[GGA-PBEsol] Ga₃Sr₂Zn₆, slab model of the (10-10) surface, around 13 Å in thickness, indices relative to the ordered structure's axes, outermost Ga exchanged for Al: average nearest-neighbor distance = 2.651 Å, thickness d from the bottommost to the topmost atom = 11.81 Å, minimum distance d_min from a substitution site to any atom in the rest of the slab = 2.536 Å
[HSE] ordered GeS₀.₅Se₀.₅ (No. 14): computed energy band gap = 1.42 eV [measured: GeS0.5Se0.5 (alloy, Pnma): band gap = 1.28 eV (optical absorption)]
[PET-MAD-S 1.6 (machine-learned potential)] Al₂As₂Ga₄NP₃ (No. 6): polycrystalline longitudinal sound velocity = 5.882 km/s, transverse wave speed cT in a polycrystalline solid = 3.343 km/s, elastic-constant Debye temperature TD = 412.1 K
[r2SCAN+SOC] CaCuGaPd (No. 160), (11-20) surface, 4.3 Å slab (remark: doubtful): vacuum work function = 3.81 eV
[r²SCAN] Zr3VTe8 (R-3m), sheet, 2 layers: vacuum work function = 5.28 eV
[r²SCAN] ordered Cu₃VS₂Te₀.₅Se₁.₅ (No. 8): mean atomic volume = 21.0 Å³/atom
[r²SCAN] Sc5PSe4 (I4/m), (100) surface, 17.0 Å film: average nearest-neighbor distance = 2.600 Å, distance between the top and bottom atomic planes of the slab = 16.66 Å, smallest interatomic separation = 2.525 Å
[BEEF-vdW] Ta2NbV2N5 (P3m1), neutral Nb-on-Ta antisite (site 2 of 2), 40-atom cell, from the pure elements (remark: doubtful: it includes the strain energy of another functional's geometry): formation energy = -0.03 eV
[HSE03] NbSi₆TaW (No. 42): computed energy band gap = 0.00 eV
[r²SCAN] Hf₅N₆Zr (No. 155), neutral interstitial nitrogen (Nᵢ), calculated in a cell of 48 atoms: greatest distance moved by any host atom = 0.669 Å
[HSE] F₆SbTl (No. 12), (100) surface, 15.3 Å slab: CBM depth below vacuum = 3.87 eV
[rev-vdW-DF2] ordered Hf₂CSi₀.₅Ge₀.₅ (No. 187) (remark: doubtful: it includes the strain energy of another functional's geometry): E_form = -0.91 eV atom⁻¹
[r²SCAN] CoF₆Pt (No. 148): computed largest spacing between adjacent energy levels near the Fermi level = 1.386 eV, computed HOMO-LUMO gap = 1.386 eV
[GGA-PBEsol] V₂W (No. 194), (10-10) surface, 4.2 Å slab: vacuum work function = 4.44 eV
[HSE] Co₄Ge₂Hf₃Si₂ (No. 12), vanadium on the hafnium site (6-fold site), sublattice concentration 1/9: DOS near EF (about ±0.4 eV) = 0.359 states/eV per atom
[GGA-PBEsol] GeMgMn (No. 129): a-axis length = 3.828 Å, unit-cell edge length c = 6.444 Å, mass density = 5.340 g/cc, average nearest-neighbor distance = 2.556 Å, smallest interatomic separation = 2.446 Å [measured: a = 3.963, c = 6.55 Å (diffraction)]
[r2SCAN+rVV10] La2Ni3Si2 (C2/m), (001) surface, 11.9 Å film: DOS near EF (about ±0.2 eV) = 0.657 states/eV per atom
[r²SCAN] HfCu2Al (P63/mmc): E_form = -0.36 eV atom⁻¹
[optB88-vdW] CaIrYZn (No. 5): DOS near EF (about ±0.4 eV) = 0.632 states/eV per atom
[r2SCAN+D3(BJ)] chalcopyrite CuBSe2 (I-42d), Li substituting for Cu, 1 in 10: computed largest spacing between adjacent energy levels near the Fermi level = 1.701 eV, computed HOMO-LUMO gap = 1.701 eV
[SevenNet-l3i5 (machine-learned potential)] ordered Zr₀.₅Ti₀.₅AsTe (No. 44) (remark: without LO-TO splitting): ω_max(Γ) = 253 1/cm
[rVV10] Hf3Sn2Se5Te5 (P1), neutral Te vacancy (site 3 of 5), 30-atom cell, from the pure elements: formation energy = 1.64 eV
[LDA] As₇Ga₂In₅ (No. 8), tin on the gallium site (SnGa) (site 1 of 2), sublattice concentration 1/6 (remark: doubtful: it includes the strain energy of another functional's geometry): energy of substitution = 0.67 eV
[HSE12s] BaBr₃Rb (No. 59), (100) surface, 12.2 Å slab (remark: doubtful: it includes the strain energy of another functional's geometry): γ_surf = 0.20 J m-2
[PET-OMat-S (machine-learned potential)] BiK₂Na (No. 194), neutral vacant sodium site (VNa), pure-element reservoirs, 32-atom supercell: formation energy = 1.03 eV
[r²SCAN] La₄Ni₃O₈ (No. 69), chlorine on the oxygen site (ClO) (site 1 of 3), sublattice concentration 1/16: a-axis length = 5.691 Å, unit cell dimension b = 5.690 Å, unit-cell edge length c = 26.35 Å, average bond length at the dopant site (2 nearest neighbors) = 2.140 Å, relative variation of the volume per atom = 4.928 %
[r2SCAN+SOC] Al₃HfNi₄ (No. 123): DOS near EF (about ±0.4 eV) = 0.504 states/eV per atom
[LDA] NiAs-type CoSb (No. 194), (11-20) surface, 9.6 Å slab: vacuum work function = 4.96 eV
[r²SCAN] ordered Cd₀.₁₂₅Zn₀.₈₇₅S (No. 6), indium on the zinc site (InZn) (site 4 of 7), sublattice concentration 1/14: a-axis length = 6.743 Å, unit cell dimension b = 3.860 Å, unit-cell edge length c = 12.77 Å, average bond length at the dopant site (4 nearest neighbors) = 2.596 Å, relative variation of the volume per atom = 2.537 %
[GGA-PBEsol] CaCu8Zn4 (C2/m), In substituting for Zn, 1 in 8: DOS near EF (about ±0.4 eV) = 0.354 states/eV per atom
[GGA-PBEsol] Ca2Ga2O5 (Ima2), P substituting for Ga (6-fold site), 1 in 8: energy of substitution = 2.45 eV
[r²SCAN] ordered Sn₀.₄Si₀.₁Ge₀.₅ (No. 8), neutral vacant tin site (VSn) (site 3 of 4), calculated in a cell of 30 atoms: DOS near EF (about ±0.4 eV) = 0.204 states/eV per atom